Calculated properties

orthorhombic La₃P₂Se [Immm], on the lattice of La3P2S | DFT-HSE06 (remark: without LO-TO splitting) | highest phonon wavenumber at q = 0 (without LO–TO splitting): 273 cm⁻¹
hexagonal Al₃PAs₂ [P6₃mc] | DFT-PBEsol | aggregate shear-wave velocity VS: 3.491 km/s | θD from the mean sound velocity: 413.0 K
rhombohedral CdAuNiSr [R3m], +1.5% biaxial strain in the (11-20) plane | TASK | N(E) within ~0.2 eV of EF: 0.371 states/eV per atom | avg. Fermi velocity vF: 6.095 10⁵ m/s
A15 vanadium-gallium, -3% biaxial strain in the (001) plane | PET-MAD-S 1.6 (machine-learned potential) | lowest Γ-point phonon frequency excluding acoustic modes (imaginary reported as negative): 114.5 cm⁻¹
tetragonal ordered BeS₀.₅Se₀.₅ [P-4m2] | DFT-r2SCAN | lattice parameter a: 3.547 Å | c-axis length: 5.013 Å | density ρ: 3.397 g/cc | mean nearest-neighbour distance: 2.153 Å | mean Be–neighbor distance (4 nearest neighbors): 2.172 Å
orthorhombic magnesium sulphide [Pmmn], on the lattice of MgSe | DFT-HSE06 | calculated bandgap energy: 3.9 eV
MgMnSn [P4/nmm] | PET-OMat-S (machine-learned potential) | cell volume per atom: 20 Å³/atom
monoclinic AlPbAgTe₃ [Cm] | r2SCAN+rVV10 (remark: doubtful) | directionally averaged hole effective mass (harmonic mean): 0.531 m0
LiCd2GaS4 [I-42m] | DFT-r2SCAN | lowest Γ-point phonon frequency excluding acoustic modes (imaginary reported as negative): 67.52 cm⁻¹ | mean clamped-ion dielectric constant: 4.957 | mean long-wavelength refractive index: 2.226 | birefringence n∥ − n⊥ relative to the optic axis: 0.038
cubic FeCrTa₂ [Fm-3m] | DFT (LDA) | cell volume per atom: 14 Å³/atom
orthorhombic MoHfGe [Pnma], +1.5% uniaxial strain along [010], other dimensions held | SevenNet-l3i5 (machine-learned potential) | total energy per atom referenced to zero strain: 2.298 meV/atom | σ (uniaxial, tension positive): 2.786 GPa
orthorhombic Au₃Mg₅ [Cmmm] | DFT-PBEsol (remark: without LO-TO splitting) | highest phonon wavenumber at q = 0 (without LO–TO splitting): 338 cm⁻¹
trigonal GeZr₂S₃Se₃ [P3m1] | r2SCAN+rVV10 | cell volume per atom: 23 Å³/atom
trigonal Na₃IF₂ [P-3m1] | SOGGA11 | lowest Γ-point phonon frequency excluding acoustic modes (imaginary reported as negative): 61.91 cm⁻¹ | mean clamped-ion dielectric constant: 2.454 | mean long-wavelength refractive index: 1.566
In3Ga2P2As3 [C2] | DFT-PBEsol | cell volume per atom: 25 Å³/atom
monoclinic V₂CdCaO₇ [C2] | DFT-PBEsol | E_f: -2.4 eV per atom
tetragonal ordered Mg₀.₂Hg₀.₈Se₀.₈Te₀.₂ [I-4m2], +1.2% biaxial strain in the (001) plane | DFT-PBEsol | cell volume per atom: 29 Å³/atom
WNi3Zn2 [P4/mmm] | DFT-r2SCAN | N(E) within ~0.4 eV of EF: 0.515 states/eV per atom
monoclinic Na₂H₂ClF₃ [Pm] | GW (G0W0 from r2SCAN) | calculated bandgap energy: 9.0 eV
Pb3Zn2SeSTe3 [Cm] | PET-MAD-S 1.6 (machine-learned potential) | E_f: -0.5 eV per atom
aluminum, -3.6% uniaxial strain along [111] | OFR2 | N(E) within ~0.2 eV of EF: 0.365 states/eV per atom | avg. Fermi velocity vF: 14.74 10⁵ m/s | intraband plasma frequency ωp (isotropic average): 12.23 eV | ab-plane unscreened plasma frequency: 12.45 eV | c-axis Drude plasma frequency: 11.79 eV | directionally averaged resistivity–mean free path product: 5.284 10⁻¹⁶ Ω m²; vs measured: unstrained Al (Fm-3m): plasma energy 14.9 eV, plasma energy 15.1 eV (Drude plasma energy), plasma energy 15.2 eV (from fit of measured dielectric function to free-electron model, optical), product of resistivity and mean free path 7.6 10⁻¹⁶ Ω m² (single crystal, by Fuchs' model, residual resistivity against thickness)
orthorhombic ordered Hg₀.₂₅Mg₀.₇₅Se [Amm2] | SevenNet-0+D3(BJ) (machine-learned potential) | cell volume per atom: 27 Å³/atom
InScAlN3 [C2/m] | DFT-r2SCAN | E_f: -1.1 eV per atom
triclinic MoLuO₄Br [P-1], -1.6% uniaxial strain along [001] | DFT-PBEsol | cell volume per atom: 17 Å³/atom
BaPdO3 [P63mc], +2.4% uniaxial strain along [11-20] | PET-OMat-S (machine-learned potential) | total energy per atom referenced to zero strain: 2.445 meV/atom | σ (uniaxial, tension positive): 2.010 GPa
cubic Cu₄RhTa [F-43m] | DFT (LDA) | E_f: -0.1 eV per atom
monoclinic zinc tungstate, +2% uniaxial strain along [010] | DFT-r2SCAN | lowest Γ-point phonon frequency excluding acoustic modes (imaginary reported as negative): 83.63 cm⁻¹
monoclinic ScYGe₂O₇ [C2] | DFT-HSE06 | distance from oxygen to the closest atom in its first coordination shell: 1.742 Å | first-shell O bond distance (max.): 1.760 Å
orthorhombic In₂Cd₂Zn₃S₈ [F222] | HSEsol | cell volume per atom: 23 Å³/atom
CsMg4PAs2 [P4/mmm], +2% biaxial strain in the (100) plane, other dimensions held | DFT-HSE06 | calculated lowest direct bandgap: 2.040 eV | total energy per atom referenced to zero strain: 4.624 meV/atom | ⟨σ∥⟩ (tension positive): 1.340 GPa
rhombohedral SrBa₂B₂O₆ [R-3m] | PET-OMAD-S (machine-learned potential) | lowest Γ-point phonon frequency excluding acoustic modes (imaginary reported as negative): 76.33 cm⁻¹ | lattice thermal conductivity (κxx + κyy + κzz)/3 at room temperature: 0.832 W/(m·K) | phonon thermal conductivity perpendicular to the c-axis at room temperature: 0.900 W/(m·K) | phonon thermal conductivity along the c-axis at room temperature: 0.696 W/(m·K) | average lattice thermal conductivity of the isotopically pure crystal at room temperature: 0.832 W/(m·K)
Pb4O2F2IBr [Cmm2] | SevenNet-0+D3(BJ) (machine-learned potential) | E_f: -1.6 eV per atom